- tetragonal Al1 In2 O6 Sc1 (I4/m), at 4 GPa: PBEsol volume 11 Å³ per atom
- monoclinic Al2 B4 N5 P1 (Cm), at 1.5 GPa: r²SCAN computed band gap 0.0 eV
- orthorhombic C1 Hf1 N3 Ti3 (Amm2): PBE formation energy -1.5 eV per atom
- trigonal ordered ZnCl1.5Br0.5 (P3m1): PET-MAD-S 1.6+D3(BJ) (machine-learned potential) lowest optical phonon at the zone centre (negative if imaginary) 24.86 cm⁻¹
- rhombohedral Al2 Ba1 Hf1 O6 (R32): PBE+U hole mass (harmonic mean over directions) 1.112 m_e
- CaF2 (Fm-3m), +1% uniaxial strain along [001]: MACE-MPA-0 (machine-learned potential) volume 14 Å³ per atom; vs measured: unstrained CaF2 (Fm-3m): volume = 13.59 Å³/atom (diffraction)
- rhombohedral Bi1 Fe1 O6 Sc2 (R3), +4.5% biaxial strain in the (11-20) plane: PBEsol volume 13 Å³ per atom
- 4H-silicon carbide (P63mc), started as P63mc: PBEsol+D3(BJ) volume 10 Å³ per atom; vs measured: SiC (27-layer polytype, R3m): volume = 10.34 Å³/atom (diffraction)